| crystal | space group | case | functional | remark | result | expt. |
|---|---|---|---|---|---|---|
| Pt2PdZn4 | #139 | - | optB86b-vdW | - | DOS near E_F (about ±0.2 eV) 0.266 states/eV per atom | - |
| Cu2MgSiTe4 | I-4 | - | HSE | - | computed minimum direct band gap 1.670 eV | - |
| TaWGe2Si2 | C2/m | - | PET-MAD-S 1.6 (machine-learned potential) | - | bulk modulus 166 GPa | - |
| Cd4SSe2Te | #25 | - | GGA-PBEsol | - | ΔH_f -0.52 eV/atom | - |
| CsBa2O6At | R-3 | - | PET-MAD-S 1.6 (machine-learned potential) | - | lowest zone-centre optic mode frequency (negative when imaginary) 74.99 cm-1 | - |
| Al7NP3As3 | #160 | - | WC | doubtful: the gap is so narrow that the bands may be inverted | electron effective mass 0.17 m_0 | - |
| defect chalcopyrite CdAl2Se4 | - | - | r²SCAN | - | lowest zone-centre optic mode frequency (negative when imaginary) 66.77 cm-1; average high-frequency dielectric constant 5.529; isotropically averaged refractive index n(λ → ∞) 2.351; extraordinary minus ordinary refractive index -0.022 | - |
| CaSnO3 | R-3 | -3% uniaxial strain along [11-20] | HSE | - | computed bandgap 4.89 eV | unstrained CaSnO3 (R-3): band gap = 4.4 eV (powder, optical absorption) |